formula & space group & system & lab value & theory & volume [Å³/atom] \\
\hline
α-AgSbS2 & C2/c & started as C2 & volume 23.17 Å³/atom (diffraction) & DFT (LDA) & 21.5 \\